With r2SCAN+rVV10, we obtain for tetragonal Na4AgCl5 in I4/m a total magnetic moment per atom of 0.0 μB per atom. With HSE06+D3, we obtain for hexagonal TiW7S16 in P-6m2 a total magnetic moment per atom of 0.0 μB per atom. Calculations on tetragonal Ba24Mn7SiO40 in I-4m2 with r2SCAN+U yield a total magnetic moment per atom of 0.0 μB per atom. With r²SCAN, we obtain for BiCd2VO6 in Cmc21 a total magnetic moment per atom of 0.0 μB per atom. With HSE06, we obtain for monoclinic BaZr(AsO4)2 in C2/m a total magnetic moment per atom of 0.0 μB per atom. Calculations on tetragonal Ti8Sn in I4/mmm with r2SCAN+rVV10 (remark: the magnetic order is undecided) yield a total magnetic moment per atom of 0.0 μB per atom. Calculations on Li2GaBS4 in I-4 with r²SCAN yield a total magnetic moment per atom of 0.0 μB per atom. With r2SCAN+rVV10, we obtain for tetragonal Al2SeO6 in P4_2/mnm a total magnetic moment per atom of 0.0 μB per atom. Calculations on orthorhombic Ag2SeO4 in Fddd with r²SCAN yield a total magnetic moment per atom of 0.0 μB per atom. With r2SCAN+rVV10, we obtain for PbSe2 in P-3m1 a total magnetic moment per atom of 0.0 μB per atom. With HSE06, we obtain for Ca2ZnO3 in Cmc21 a total magnetic moment per atom of 0.0 μB per atom. With r²SCAN, we obtain for trigonal Hf6In2N in P-3m1 (remark: the magnetic order is undecided) a total magnetic moment per atom of 0.1 μB per atom. Calculations on cubic Sc4Sn3 in I-43d with GGA-PBEsol yield a total magnetic moment per atom of 0.0 μB per atom. Calculations on rhombohedral DyOBr in R-3m with vdW-DF3-opt2 (remark: 4f moments left out) yield a total magnetic moment per atom of 0.0 μB per atom. When DyOBr (tetragonal layered, DyOCl-type, P4/nmm) is measured, the saturation moment per atom is 3.067 μB (single crystal, in a saturating field, 2 K, isothermal magnetisation). Calculations on baddeleyite-type NbON in P2_1/c with r²SCAN yield a total magnetic moment per atom of 0.0 μB per atom. Calculations on monoclinic Hf2Sb2H in C2/m with r²SCAN yield a total magnetic moment per atom of 0.0 μB per atom. With r²SCAN, we obtain for hexagonal MoS2 in P6_3/mmc a total magnetic moment per atom of 0.0 μB per atom. With r²SCAN, we obtain for α-CoV2O6 in C2/m (remark: the magnetic order is undecided) a total magnetic moment per atom of 0.0 μB per atom. When it is measured, the saturation moment per atom is 0.5 μB (powder, in a saturating field, 2 K, SQUID-VSM). With r2SCAN+rVV10, we obtain for rhombohedral Li2Co3NbO8 in R-3m a total magnetic moment per atom of 0.0 μB per atom. Calculations on orthorhombic Ba3HgIn in Pmc2_1 with r2SCAN+rVV10 (remark: the magnetic order is undecided) yield a total magnetic moment per atom of 0.0 μB per atom. With r²SCAN, we obtain for Y2Ir3Ge5 in Ibam a total magnetic moment per atom of 0.0 μB per atom. Calculations on trigonal Bi4SiTe7 in P-3m1 with r2SCAN+D4 yield a total magnetic moment per atom of 0.0 μB per atom. With r2SCAN+rVV10, we obtain for BiAsTe3 in R3m a total magnetic moment per atom of 0.0 μB per atom. With r²SCAN, we obtain for willemite-type Zn2GeO4 a total magnetic moment per atom of 0.0 μB per atom.